Computed values

Compound  Symmetry  Case  lab value  Functional  Remark  Result
MgZnO2  P3m1  +3% biaxial strain in the (0001) plane  -  DFT-PBE  -  volume 13 Å³ per atom
LiAsF6  R-3  -  -  DFT-PBEsol  -  electron effective mass 1.12 electron masses
PdSn  P63/mmc  -  -  DFT-PBEsol  without LO-TO splitting  highest zone-center phonon 221 cm⁻¹
tin tungsten oxide (SnWO5)  Pmm2  -  -  CHGNet 0.3.0 (machine-learned potential)  doubtful  lowest optical phonon at the zone centre (negative if imaginary) 42.58 cm⁻¹
CdHgSSe  Pmm2  -  -  AM05  -  calculated band gap 0.0 eV
4H-Ag  P63/mmc  starting from the P63/mmc structure  volume = 18.04 Å³/atom (diffraction)  EAM (force field)  -  volume 17 Å³ per atom
InGa2N2Sb  Imm2  +2% isotropic strain within the (001) plane  -  r2SCAN+D4  -  density of states within about 0.2 eV of the Fermi level 0.189 states/eV per atom
hafnium tantalum aluminum carbide (HfTaAlC)  P-3m1  +2.4% strain applied along the [0001] axis  -  DFT (LDA)  -  density of states within about 0.2 eV of the Fermi level 0.342 states/eV per atom
In3GaSe2S2  P3m1  -  -  PBE+D3(BJ)  -  volume 26 Å³ per atom
3C-SiC  -  -  -  DFT-PBE  -  energy relative to the R3m structure 0.48 meV/atom
intermetallic Cu3Ni  I4/mmm  +2% strain applied along the [100] axis  -  WC  -  mean Fermi velocity 5.544 10⁵ m/s
Sr3GeS  P3m1  -  -  DFT-PBEsol  -  volume 34 Å³ per atom
cesium potassium bromide (CsKBr2)  P-3m1  +1.5% isotropic strain within the (0001) plane  -  DFT-PBEsol  -  strain normal to the (0001) plane -1.032 %
rock-salt SnS  Fm-3m  -  SnS (Pnma): longitudinal speed of sound = 3715 m/s (ultrasonic pulse echo), transverse speed of sound = 1701 m/s (ultrasonic pulse echo), Debye temperature = 190 K (effective lattice temperature seen by Sn, high-temperature region, 119Sn Mössbauer recoil-free fraction)  SevenNet-0 (machine-learned potential)  -  longitudinal speed of sound in a polycrystal 3.933 km/s; transverse speed of sound in a polycrystal 1.925 km/s; elastic Debye temperature 220.1 K
Pu2C3-type La2C3  -  (001) in-plane biaxial strain of +1.6%, no out-of-plane cell relaxation  -  DFT-PBE  -  density of states within about 0.4 eV of the Fermi level 0.673 states/eV per atom; energy relative to the unstrained cell 5.609 meV/atom; mean in-plane stress, positive in tension 3.199 GPa
cubic PbHfO3  -  input space group Pmmm, No. 47  PbHfO3 (perovskite, Pbam): band gap = 3.4 eV (optical measurement)  HSEsol  -  calculated band gap 3.4 eV
zirconium tantalum niobium nitride (Zr2TaNb2N5)  R3m  -2.25% isotropic strain within the (0001) plane  -  PET-MAD-S 1.6 (machine-learned potential)  -  energy relative to the unstrained cell 10.45 meV/atom; mean in-plane stress, positive in tension -6.213 GPa
hexagonal Laves phase TaCr2  -  +2.4% isotropic strain within the (11-20) plane  -  SCAN  -  density of states within about 0.4 eV of the Fermi level 0.887 states/eV per atom
gallium nitride (GaN)  -  +1% isotropic strain within the (0001) plane  -  DFT-PBE  -  strain normal to the (0001) plane -0.438 %
wolframite-type MgWO4  P2/c  +1.6% isotropic strain within the (100) plane  unstrained MgWO4 (P2/c): volume = 10.98 Å³/atom (diffraction)  AM05  -  volume 11 Å³ per atom
BaLi2  P6/mmm  on the lattice of BaAu2  -  DFT (r2SCAN)  -  density of states within about 0.2 eV of the Fermi level 0.645 states/eV per atom; mean Fermi velocity 4.300 10⁵ m/s
aluminum niobium carbide (Al4Nb3C6)  R-3m  -  -  DFT-PBE  -  density 5.155 g/cm³; mean distance to the nearest neighbour 2.073 Å; lattice constant a 3.267 Å; lattice constant c 47.97 Å; mean distance from the Nb site to its 6 nearest neighbours 2.284 Å
intermetallic PdNi2  C2/c  -1.6% isotropic strain within the (010) plane  -  PW91  -  density of states within about 0.2 eV of the Fermi level 1.592 states/eV per atom; spin polarisation near the Fermi level -77.82 %; largest spin moment on one atom 0.696 μB
magnesium hafnium oxide (MgHfO3)  R3m  -  -  DFT-PBE  -  static dielectric constant 18